DFT results

At the r²SCAN0+SOC level, Cd₄MgHgSe₄Te₂ (Pmm2, no. 25) (at 4.5 GPa) shows a computed direct gap Eg,dir of 2.051 eV.
At the DD-RSH-CAM level, Li₃AgAl₄O₈ (R3̄m, no. 166) shows a computed direct gap Eg,dir of 7.425 eV.
According to HSE06 hybrid DFT, Ca₃VN₃ (Cmcm, no. 63) has a computed direct gap Eg,dir of 1.914 eV.
According to PBE0-1/3, ordered Ir₂Te₁.₂₅S₁.₇₅ (P1, no. 1) (+2.4% biaxial strain in (001), no Poisson relaxation) (remark: doubtful) has a computed direct gap Eg,dir of 1.623 eV and a median optical transition energy of 4.243 eV.
According to HSE06@PBE, Ag2PtF6 (P-3m1) (on the lattice of K2PtF6) has a computed direct gap Eg,dir of 4.231 eV.
At the r²SCAN0 level, Zr₂TiS₃Se₃ (R3, no. 146) (uniaxial strain ∥ [112̄0]: -0.5%) shows a computed direct gap Eg,dir of 2.364 eV.
According to MS1, ordered Ga₀.₄Al₀.₃In₀.₃P₀.₄Sb₀.₆ (Cm, no. 8) has a computed direct gap Eg,dir of 0.323 eV.
At the PBEsol0 level, C₃H₅NTe₂ (P1̄, no. 2) (at 4 GPa) shows a computed direct gap Eg,dir of 2.703 eV.
At the HISS level, C₁₄H₁₄N₄O₆ (P1̄, no. 2) (uniaxial strain ∥ [100]: -1.5%) shows a computed direct gap Eg,dir of 4.221 eV.
At the optB88-vdW level, InSe (C2/m) (remark: doubtful: the k-points may have missed a band edge, or a crossing of bands) shows a computed direct gap Eg,dir of 1.333 eV. When InSe (hexagonal layered) is measured, the smallest direct gap is 1.4 eV.
At the TASK level, Rb3KCu2Sb2 (Pm) (-3.6% uniaxial strain along [100], other dimensions held) shows a computed direct gap Eg,dir of 1.903 eV.
At the M08-SO level, Rb₂NiBrCl₂I (Amm2, no. 38) shows a computed direct gap Eg,dir of 5.630 eV.
According to HSE06+D3, C₂H₆N₁₀O₂ (P1̄, no. 2) (at 3 GPa) has a computed direct gap Eg,dir of 4.475 eV.
At the DFT-LDA level, KPbBr₃ (R3̄c, no. 167) shows a computed direct gap Eg,dir of 2.193 eV.
At the r2SCAN meta-GGA level, Pb7S3SeTe3 (R3m) (-1.5% biaxial strain in the (10-10) plane) shows a computed direct gap Eg,dir of 0.490 eV.
According to rev-vdW-DF2+SOC, YInCl₆ (C2/c, no. 15) has a computed direct gap Eg,dir of 3.482 eV.
According to SCC-DFTB+LJ (tight binding), C24H16S2 (P21/c) (at 2 GPa) has a computed direct gap Eg,dir of 2.002 eV.
According to HSE06 hybrid DFT, kesterite Cu₂ZnSnS₄ (uniaxial strain ∥ [110]: -2.4%) has a computed direct gap Eg,dir of 1.490 eV, an E_strain of 3.287 meV atom⁻¹ and a uniaxial stress σ (positive in tension) of -2.087 GPa.
At the HSE06+D3(BJ) level, C2I4O2Pt2 (C2/c) (+1.6% biaxial strain in the (010) plane, other dimensions held) shows a computed direct gap Eg,dir of 2.639 eV.
According to PBE0@PBE, TeI4 (I41/amd) has a computed direct gap Eg,dir of 3.100 eV.
According to HSE06 hybrid DFT, Hg₂Ge₂SeO (P2₁/m, no. 11) has a computed direct gap Eg,dir of 0.793 eV and a median optical transition energy of 2.292 eV.
At the BEEF-vdW level, ordered W₀.₅Mo₀.₅S₁.₂₅Te₀.₇₅ (P3m1, no. 156) (uniaxial strain ∥ [112̄0]: -1.6%) shows a computed direct gap Eg,dir of 0.500 eV.
According to HSE06 hybrid DFT, Pb6Zn4Se4TeS5 (Pm) has a computed direct gap Eg,dir of 1.228 eV.
According to HSE06 hybrid DFT, BaZn7O8 (P3m1) has a computed direct gap Eg,dir of 2.591 eV.
At the HISS level, urea (CH₄N₂O) shows a computed direct gap Eg,dir of 7.485 eV and an orientationally averaged effective hole mass (harmonic average) of 4.562 m_0. In the lab, CH4N2O (P-421m) shows an optical gap of 6.18 eV (optical data).
At the HSE06 hybrid DFT level, Ag₆SeO₆ (R3̄, no. 148) (under biaxial strain of -2% in the (112̄0) plane) shows a computed direct gap Eg,dir of 1.394 eV, an E_strain of 2.951 meV atom⁻¹ and a mean in-plane stress (negative in compression) of -1.474 GPa.
According to HSE06+D3(BJ), Sb2O3 (P21/m) (at 2 GPa) has a computed direct gap Eg,dir of 3.705 eV. In the lab, Sb2O3 (Pccn) shows an optical gap of 3.32 eV (taking the transition as direct, at an unstated temperature, by diffuse reflectance, on a powder).
According to GW (G₀W₀@HSE06), ScBiO₄ (Cmmm, no. 65) (under biaxial strain of -0.5% in the (010) plane) has a computed direct gap Eg,dir of 2.536 eV and a median optical transition energy of 9.001 eV.
At the PBEsol0 level, AgCuHgSnTe₄ (I4̄, no. 82) shows a computed direct gap Eg,dir of 0.752 eV.
At the CAM-B3LYP level, reidite (ZrSiO4) (I41/a) (+0.75% biaxial strain in the (110) plane) shows a computed direct gap Eg,dir of 9.475 eV.
According to HSE06 hybrid DFT, ordered Si₀.₅Ge₀.₄Sn₀.₁ (Imm2, no. 44) (uniaxial strain ∥ [001]: -1.2%) has a computed direct gap Eg,dir of 0.611 eV, an E_strain of 1.170 meV atom⁻¹ and a uniaxial stress σ (positive in tension) of -1.333 GPa.
At the HSE06+D3 level, C₆H₄BBrO₂ (C2/c, no. 15) (under biaxial strain of -0.75% in the (001) plane) shows a computed direct gap Eg,dir of 4.848 eV.